| Formula | Symmetry | Case | Method | Result | expt. |
|---|---|---|---|---|---|
| Al₃Ga₃InSb₇ | R3m, #160 | - | DFT-PBEsol | elastic tensor component C44 24.94 GPa; ν_H 0.268; H_V (empirical estimate) 4.209 GPa; longitudinal wave speed c_L in a polycrystal 4.180 km s⁻¹; polycrystalline transverse sound velocity 2.354 km s⁻¹; elastic Debye temperature θ_D 251.9 K | - |
| wurtzite InAs | P63mc | - | DFT-PBEsol | elastic tensor component C44 20.94 GPa; ν_H 0.301; H_V (empirical estimate) 3.840 GPa; longitudinal wave speed c_L in a polycrystal 4.004 km s⁻¹; polycrystalline transverse sound velocity 2.135 km s⁻¹; elastic Debye temperature θ_D 233.2 K | InAs (F-43m): Poisson's ratio = 0.282 (isotropic average of measured elastic constants), Knoop hardness = 3.8 GPa, longitudinal speed of sound = 4.28 km/s, transverse speed of sound = 2.35 km/s; InAs (zincblende, F-43m): Debye temperature = 251 K (calorimetric, low-temperature limit) |
| Cl₄FIn₂Ti | P4/mmm, #123 | - | SevenNet-l3i5 (machine-learned potential) | elastic tensor component C44 7.16 GPa; ν_H 0.286; longitudinal wave speed c_L in a polycrystal 3.113 km s⁻¹; polycrystalline transverse sound velocity 1.704 km s⁻¹; elastic Debye temperature θ_D 186.6 K | - |
| BrH₂La | R3̄m, #166 | - | PET-OMAD-S+D3(BJ) (machine-learned potential) | elastic tensor component C44 13.04 GPa; ν_H 0.296 | - |
| Ag₂AlCu | P4/mmm, #123 | at the lattice parameters of Ni₂CuAl | HISS | elastic tensor component C44 229.7 GPa | - |
| Cd₅OTe₄ | I4̄m2, #119 | - | MACE-MPA-0 (machine-learned potential) | elastic tensor component C44 15.42 GPa; ν_H 0.357; longitudinal wave speed c_L in a polycrystal 3.151 km s⁻¹; polycrystalline transverse sound velocity 1.488 km s⁻¹; elastic Debye temperature θ_D 158.1 K | - |
| VRu2Zn | Fm-3m | - | DFT (r2SCAN) | elastic tensor component C44 124.8 GPa; ν_H 0.328; longitudinal wave speed c_L in a polycrystal 6.158 km s⁻¹; polycrystalline transverse sound velocity 3.117 km s⁻¹; elastic Debye temperature θ_D 439.7 K | - |
| CaSiSeO6 | P312 | - | SevenNet-l3i5 (machine-learned potential) | elastic tensor component C44 44.76 GPa; ν_H 0.278; longitudinal wave speed c_L in a polycrystal 7.183 km s⁻¹; polycrystalline transverse sound velocity 3.982 km s⁻¹; elastic Debye temperature θ_D 586.7 K | - |
| Al2B6N5P3 | P3m1 | - | SevenNet-0 (machine-learned potential) | elastic tensor component C44 73.37 GPa; ν_H 0.390; longitudinal wave speed c_L in a polycrystal 9.585 km s⁻¹; polycrystalline transverse sound velocity 4.073 km s⁻¹; elastic Debye temperature θ_D 654.1 K | - |
| Co₄Ni₃Pt₃ | P3m1, #156 | - | PET-OMat-S (machine-learned potential) | elastic tensor component C44 50.97 GPa; ν_H 0.331; longitudinal wave speed c_L in a polycrystal 4.875 km s⁻¹; polycrystalline transverse sound velocity 2.449 km s⁻¹; elastic Debye temperature θ_D 351.1 K | - |
| Cu₃IrMg₄ | P4/mmm, #123 | - | SevenNet-0 (machine-learned potential) | elastic tensor component C44 44.48 GPa; ν_H 0.385; longitudinal wave speed c_L in a polycrystal 4.229 km s⁻¹; polycrystalline transverse sound velocity 1.826 km s⁻¹; elastic Debye temperature θ_D 246.7 K | - |
| BiInSc | P4/nmm, #129 | - | MACE-MPA-0 (machine-learned potential) | elastic tensor component C44 15.59 GPa; ν_H 0.309; longitudinal wave speed c_L in a polycrystal 2.827 km s⁻¹; polycrystalline transverse sound velocity 1.486 km s⁻¹; elastic Debye temperature θ_D 163.6 K | - |
| Ir₇Ni₂Rh | P3m1, #156 | - | PET-OMat-S (machine-learned potential) | elastic tensor component C44 70.60 GPa; ν_H 0.334; longitudinal wave speed c_L in a polycrystal 4.851 km s⁻¹; polycrystalline transverse sound velocity 2.423 km s⁻¹; elastic Debye temperature θ_D 336.7 K | - |
| Ta₄W₅ | P3̄m1, #164 | - | EAM (force field) | elastic tensor component C44 101.9 GPa; ν_H 0.307; longitudinal wave speed c_L in a polycrystal 4.665 km s⁻¹; polycrystalline transverse sound velocity 2.460 km s⁻¹; elastic Debye temperature θ_D 320.4 K | - |
| Sc8Si4TeSe3 | R-3m | - | PET-OMat-S (machine-learned potential) | elastic tensor component C44 57.74 GPa; ν_H 0.261; longitudinal wave speed c_L in a polycrystal 5.547 km s⁻¹; polycrystalline transverse sound velocity 3.155 km s⁻¹; elastic Debye temperature θ_D 376.6 K | - |
| HgKRbTe | F4̄3m, #216 | - | optB88-vdW | elastic tensor component C44 12.54 GPa; ν_H 0.267; longitudinal wave speed c_L in a polycrystal 2.541 km s⁻¹; polycrystalline transverse sound velocity 1.433 km s⁻¹; elastic Debye temperature θ_D 142.7 K | - |
| Ba₄Ge₃O₁₀ | I4/mmm, #139 | - | SevenNet-0 (machine-learned potential) | elastic tensor component C44 56.72 GPa; ν_H 0.266; longitudinal wave speed c_L in a polycrystal 5.399 km s⁻¹; polycrystalline transverse sound velocity 3.048 km s⁻¹; elastic Debye temperature θ_D 420.4 K | - |
| Al₂GeS | I4̄2d, #122 | P = 4 GPa | PET-OMAD-S (machine-learned potential) | elastic tensor component C44 38.31 GPa; ν_H 0.337; longitudinal wave speed c_L in a polycrystal 6.138 km s⁻¹; polycrystalline transverse sound velocity 3.040 km s⁻¹; elastic Debye temperature θ_D 370.3 K | - |
| Ti2Si | I4/mcm | - | PET-OMat-S (machine-learned potential) | elastic tensor component C44 119.3 GPa; ν_H 0.222; longitudinal wave speed c_L in a polycrystal 7.822 km s⁻¹; polycrystalline transverse sound velocity 4.675 km s⁻¹; elastic Debye temperature θ_D 616.3 K | - |
| Hg₅MgS₃Te₃ | P3m1, #156 | - | MACE-MPA-0 (machine-learned potential) | elastic tensor component C44 12.16 GPa; ν_H 0.342; longitudinal wave speed c_L in a polycrystal 2.964 km s⁻¹; polycrystalline transverse sound velocity 1.453 km s⁻¹; elastic Debye temperature θ_D 153.5 K | - |
| AgCd₂InS₄ | I4̄2m, #121 | - | PET-MAD-S 1.6+D3(BJ) (machine-learned potential) | elastic tensor component C44 18.11 GPa; ν_H 0.405; longitudinal wave speed c_L in a polycrystal 3.946 km s⁻¹; polycrystalline transverse sound velocity 1.578 km s⁻¹; elastic Debye temperature θ_D 183.0 K | - |
| CsCl-type CaHg | - | - | DFT-PBEsol | elastic tensor component C44 31.51 GPa; ν_H 0.268; longitudinal wave speed c_L in a polycrystal 3.085 km s⁻¹; polycrystalline transverse sound velocity 1.737 km s⁻¹; elastic Debye temperature θ_D 194.8 K | - |
| Li3VO4 | I4/mmm | - | DFT-PBEsol | elastic tensor component C44 109.8 GPa; ν_H 0.164; longitudinal wave speed c_L in a polycrystal 8.306 km s⁻¹; polycrystalline transverse sound velocity 5.264 km s⁻¹; elastic Debye temperature θ_D 861.1 K | - |
| GaIn₆Sb₇ | R3, #146 | - | DFT (r2SCAN) | elastic tensor component C44 20.76 GPa; ν_H 0.275; H_V (empirical estimate) 3.541 GPa; longitudinal wave speed c_L in a polycrystal 3.678 km s⁻¹; polycrystalline transverse sound velocity 2.049 km s⁻¹; elastic Debye temperature θ_D 209.2 K | - |
| Zr2PdAu3Al2 | P3m1 | - | EAM (force field) | elastic tensor component C44 17.76 GPa; ν_H 0.432; longitudinal wave speed c_L in a polycrystal 3.464 km s⁻¹; polycrystalline transverse sound velocity 1.197 km s⁻¹; elastic Debye temperature θ_D 149.9 K | - |
| LaYMgAl | P4mm | - | PET-OMat-S (machine-learned potential) | elastic tensor component C44 41.87 GPa; ν_H 0.268; longitudinal wave speed c_L in a polycrystal 4.131 km s⁻¹; polycrystalline transverse sound velocity 2.325 km s⁻¹; elastic Debye temperature θ_D 255.8 K | - |
| LuScSi | I4/mmm | - | MACE-MPA-0 (machine-learned potential) | elastic tensor component C44 44.30 GPa; ν_H 0.232; longitudinal wave speed c_L in a polycrystal 4.713 km s⁻¹; polycrystalline transverse sound velocity 2.785 km s⁻¹; elastic Debye temperature θ_D 328.3 K | - |
| Al₂GaO₆Sc | P3̄m1, #164 | - | SevenNet-l3i5+D3(BJ) (machine-learned potential) | elastic tensor component C44 122.5 GPa; ν_H 0.300; longitudinal wave speed c_L in a polycrystal 8.791 km s⁻¹; polycrystalline transverse sound velocity 4.700 km s⁻¹; elastic Debye temperature θ_D 723.4 K | - |
| Hf₂NbO₈Zr | P4̄2m, #111 | - | MACE-MPA-0 (machine-learned potential) | elastic tensor component C44 18.09 GPa; ν_H 0.420; longitudinal wave speed c_L in a polycrystal 5.771 km s⁻¹; polycrystalline transverse sound velocity 2.139 km s⁻¹; elastic Debye temperature θ_D 322.5 K | - |
| As₂Ca₃Cu₃Sb | P6̄2m, #189 | - | MACE-MPA-0 (machine-learned potential) | elastic tensor component C44 45.01 GPa; ν_H 0.256; longitudinal wave speed c_L in a polycrystal 4.531 km s⁻¹; polycrystalline transverse sound velocity 2.595 km s⁻¹; elastic Debye temperature θ_D 315.7 K | - |
| Li₂Pd₅Sb | I4/mmm, #139 | - | PET-OMat-S (machine-learned potential) | elastic tensor component C44 58.67 GPa; ν_H 0.349; longitudinal wave speed c_L in a polycrystal 3.916 km s⁻¹; polycrystalline transverse sound velocity 1.888 km s⁻¹; elastic Debye temperature θ_D 256.4 K | - |
| Ti2Al3Pt3 | R-3m | - | DFT-PBEsol | elastic tensor component C44 63.85 GPa; ν_H 0.290; longitudinal wave speed c_L in a polycrystal 5.140 km s⁻¹; polycrystalline transverse sound velocity 2.796 km s⁻¹; elastic Debye temperature θ_D 376.2 K | - |